PBE run on rock-salt scandium mononitride (remark: without LO-TO splitting) finished: highest Γ-point phonon frequency = 282 cm⁻¹ [experimental value: ScN (Fm-3m): highest zone-centre phonon = 340.7 cm⁻¹ (film, spectroscopic ellipsometry)]
PBE run on CsGeI₂Br (space group Pmmm, No. 47), +2% biaxial strain in the (001) plane, other dimensions held finished: me* = 0.22 m0
PW91 run on AgAl (space group P-6m2), -0.8% biaxial strain in the (0001) plane finished: mean atomic volume = 17 Å3/atom [experimental value: unstrained AgAl (R-3m): volume = 17.18 Å³/atom (diffraction)]
PBE run on Pb2HfSnO6 (space group P4/mmm) finished: mean atomic volume = 14 Å3/atom
rev-vdW-DF2 run on hexagonal close-packed palladium, -1% biaxial strain in the (10-10) plane finished: mean atomic volume = 15 Å3/atom [experimental value: unstrained Pd (Fm-3m): volume = 14.71 Å³/atom (diffraction)]
PBEsol run on copper(II) oxide (space group P6₃mc, No. 186), at 2.5 GPa finished: ρ = 6.115 g/cm3, mean distance to the closest neighbouring atom = 1.883 angstrom, minimum pair distance r_min around Cu sites = 1.883 angstrom [experimental value: CuO (tenorite, C2/c) at ambient pressure: density = 6.509 g/cm³ (299 K, X-ray density)]
PBEsol run on YInN₂ (space group R-3m, No. 166) finished: hole effective mass (harmonic mean over directions) = 0.616 m0
PBEsol run on lanthanum tantalate (space group P4/mmm, No. 123), on the lattice of LuTaO4 (remark: doubtful) finished: hole effective mass (harmonic mean over directions) = 1.008 m0
PET-MAD-S 1.6+D3(BJ) (machine-learned potential) run on BaCd₂CSe (space group P3m1, No. 156) finished: minimum optical phonon frequency ω_min at the Γ point (imaginary modes negative) = 72.48 cm⁻¹
LDA run on BaSrSnTiO₆ (space group Pmmm, No. 47), +1.5% uniaxial strain along [001] finished: calculated smallest valence-to-conduction band gap at the same k-point = 2.826 eV
r²SCAN run on MgCdS₂ (space group R-3m, No. 166), at 12 GPa finished: lattice parameter a = 3.630 angstrom, c lattice constant = 17.82 angstrom, ρ = 4.922 g/cm3, mean distance to the closest neighbouring atom = 2.542 angstrom, d_min(Cd–first shell) = 2.623 angstrom, first-shell Cd bond distance (max.) = 2.623 angstrom
revPBE run on RuPd₂Ni₃Si₃ (space group Amm2, No. 38), +1.5% biaxial strain in the (001) plane finished: mean atomic volume = 13 Å3/atom
GW (G0W0 from PBE) run on AlGa2P3 (space group I-4m2) finished: calculated band gap = 2.2 eV
LDA run on GeBiSbS₄ (space group R3m, No. 160), +2% biaxial strain in the (0001) plane, other dimensions held finished: E_strain = 7.438 meV atom⁻¹, mean in-plane stress σ∥ (positive = tensile) = 2.596 GPa
rVV10 run on TiPBr (space group P-6m2), +1.5% biaxial strain in the (0001) plane, other dimensions held (remark: without LO-TO splitting) finished: highest Γ-point phonon frequency = 412 cm⁻¹
MACE-MPA-0 (machine-learned potential) run on La2PbSnSe6 (space group I4/m) finished: minimum optical phonon frequency ω_min at the Γ point (imaginary modes negative) = -96.06 cm⁻¹
PBE run on benitoite-type BaTiSi₃O₉ finished: formation energy = -3.0 eV/atom
PBE+U run on iron trifluoride (space group Pm-3m, No. 221) finished: net magnetization = 1.2 μ_B/atom
PBE run on diamond-cubic Ge (space group Fd-3m) finished: polycrystalline shear modulus in the Voigt-Reuss-Hill approximation = 43.00 GPa, Young's modulus (Voigt–Reuss–Hill average) = 101.1 GPa, E − E_lonsdaleite = -20.77 meV atom⁻¹, polycrystalline Poisson's ratio ν (Hill average) = 0.176, empirically predicted hardness HV = 6.493 GPa, polycrystalline longitudinal sound velocity = 4.722 km s⁻¹ [experimental value: shear modulus = 54.8 GPa, Young's modulus = 132 GPa, Poisson's ratio = 0.28, Knoop hardness = 780 kgf/mm² (diamond, 300 K), longitudinal speed of sound = 5400 m/s, or 5.4 km/s (low frequency)]
r²SCAN run on ZnHgSSe (space group P3m1, No. 156), at 1 GPa finished: hole effective mass (harmonic mean over directions) = 0.212 m0
PBE run on PbZnTe₂ (space group P3m1, No. 156) finished: ρ = 5.844 g/cm3, mean distance to the closest neighbouring atom = 2.793 angstrom, lattice parameter a = 4.415 angstrom, c lattice constant = 8.884 angstrom, average distance from the Zn site to its 4 nearest neighbors = 2.697 angstrom
PBEsol run on Cs₂Pt₃S₂Se₂ (space group Fmm2, No. 42) (remark: doubtful) finished: me* = 0.97 m0
PBEsol run on SnWO₅ (space group Pm, No. 6) (remark: doubtful: the gap is so narrow that the bands may be inverted) finished: me* = 0.43 m0
PBEsol run on WZrS₄ (space group P-6m2, No. 187) (remark: doubtful: it includes the strain energy of another functional's geometry) finished: formation energy = -1.1 eV/atom
PBE run on K₃S₂O (space group P3, No. 143), +1.6% biaxial strain in the (0001) plane (remark: doubtful) finished: hole effective mass (harmonic mean over directions) = 3.602 m0
HSE06 run on CaPbTi2O5S (space group Amm2) finished: calculated smallest valence-to-conduction band gap at the same k-point = 3.045 eV
rSCAN run on molybdenum trichloride, ultrathin sheet, +3.6% biaxial strain in its plane finished: E_vac − E_VBM = 5.8 eV
PBE run on PbZnSSe (space group Pmm2, No. 25) finished: mean atomic volume = 27 Å3/atom
LDA run on AlB₂N₃ (space group Cmcm, No. 63) (remark: doubtful: it includes the strain energy of another functional's geometry) finished: formation energy = -1.2 eV/atom
PBEsol run on dhcp elemental silver finished: ρ = 10.75 g/cm3, mean distance to the closest neighbouring atom = 2.863 angstrom, lattice parameter a = 2.872 angstrom, c lattice constant = 9.335 angstrom, average distance from the Ag site to its 12 nearest neighbors = 2.867 angstrom [experimental value: a = 2.886, c = 10 Å (diffraction); Ag (phase not stated): density = 10.5 g/cm³ (293 K, cubic)]
revPBE run on NaCl-type silver(I) chloride finished: polycrystalline shear modulus in the Voigt-Reuss-Hill approximation = 4.94 GPa, Young's modulus (Voigt–Reuss–Hill average) = 14.11 GPa, elastic stiffness constant C11 = 36.96 GPa, elastic stiffness constant C12 = 30.86 GPa, elastic stiffness constant C44 = 6.82 GPa [experimental value: shear modulus = 7.1 GPa, Young's modulus = 20 GPa, C11 = 60.1 GPa (single crystal, 293 K, ultrasonic), C12 = 36.2 GPa (single crystal, 293 K, ultrasonic), C44 = 6.16 GPa (rock-salt, single crystal, 300 K)]
r²SCAN run on Ba₂PbSnO₆ (space group Fm-3m, No. 225) (remark: without LO-TO splitting) finished: highest Γ-point phonon frequency = 721 cm⁻¹